Crystal & Space group & Case & Theory & Volume [A^3/atom] & measured \\
\hline
TiNbSi4 & Pmma & -3% biaxial strain in the (001) plane & DFT (PBEsol) & 13.8 & - \\
CrMn$_{3}$Ge$_{4}$ & R3, rhombohedral & -2.4% uniaxial strain along [0001] & PET-OMat-S (machine-learned potential) & 13.7 & - \\
CuAu-I ordered InGaAs2 & P-4m2 & +0.75% biaxial strain in the (001) plane & SevenNet-l3i5 (machine-learned potential) & 26.9 & - \\
Y$_{2}$ScAlN$_{4}$ & R3m, rhombohedral & R3m order with 20% unlike pairs & PET-OMat-S+D3(BJ) (machine-learned potential) & 12.0 & - \\
InBP$_{2}$ & P3m1, trigonal & - & DFT (r2SCAN) & 18.2 & - \\
Ca3Zn4As4 & Immm & at 5 GPa & MACE-MPA-0 (machine-learned potential) & 19.7 & - \\
B$_2$CErNi$_2$ & I4/mmm, no. 139 & - & PET-OMat-S (machine-learned potential) & 10.7 & - \\
KCuNbN$_{2}$ & P$\bar{4}$m2, tetragonal & - & PET-MAD-S 1.6 (machine-learned potential) & 17.1 & - \\
CoPdGeSi & Pm & - & PET-OMat-S (machine-learned potential) & 14.0 & - \\
ReW$_{2}$O$_{9}$ & P$\bar{3}$m1, trigonal & -1% uniaxial strain along [11-20] & PET-OMat-S (machine-learned potential) & 14.1 & - \\
HfCrC & Pnma, orthorhombic & - & MACE-MPA-0 (machine-learned potential) & 13.0 & - \\
NiCu2Al3 & P-3m1 & - & DFT (PBE) & 12.9 & - \\
L10 NiPt & P4/mmm & - & DFT (PBE) & 13.5 & - \\
In$_{3}$Au$_{5}$O$_{4}$ & C2/m, monoclinic & at 5 GPa & DFT (PBE) & 18.5 & - \\
Li$_{3}$Bi & P6$_{3}$/mmc, hexagonal & - & DFT (PBEsol) & 20.8 & - \\
RbScHf$_{2}$O$_{6}$ & Amm2, orthorhombic & at 5 GPa & PET-OMat-S (machine-learned potential) & 13.7 & - \\
AcBr$_{3}$ & P6$_{3}$/m, hexagonal & - & DFT (PBEsol) & 32.6 & volume 33.06 Å³/atom (diffraction) \\
Re$_{2}$Mo$_{2}$SeTe$_{7}$ & Pm, monoclinic & - & r2SCAN+rVV10 & 25.2 & - \\
Ti4Co7Ge6 & Im-3m & at 4.5 GPa & PET-OMat-S (machine-learned potential) & 12.9 & - \\
CaCu2P2 & I4/mmm & - & DFT (r2SCAN) & 15.5 & - \\
Nb$_{3}$Sn & Pm$\bar{3}$m, cubic & - & DFT (PBE) & 18.8 & Nb3Sn (Pm-3n): volume 18.49 Å³/atom (diffraction) \\
CrW$_{3}$C$_{2}$N$_{2}$ & Fmm2, orthorhombic & -2.4% biaxial strain in the (001) plane & DFT (PBE) & 9.5 & - \\
BeLa$_{3}$PS$_{4}$ & P$\bar{4}$3m, cubic & - & PET-OMAD-S (machine-learned potential) & 24.9 & - \\
Co$_{3}$NiSi$_{4}$ & R3, rhombohedral & at 4 GPa & DFT (PBE) & 10.8 & - \\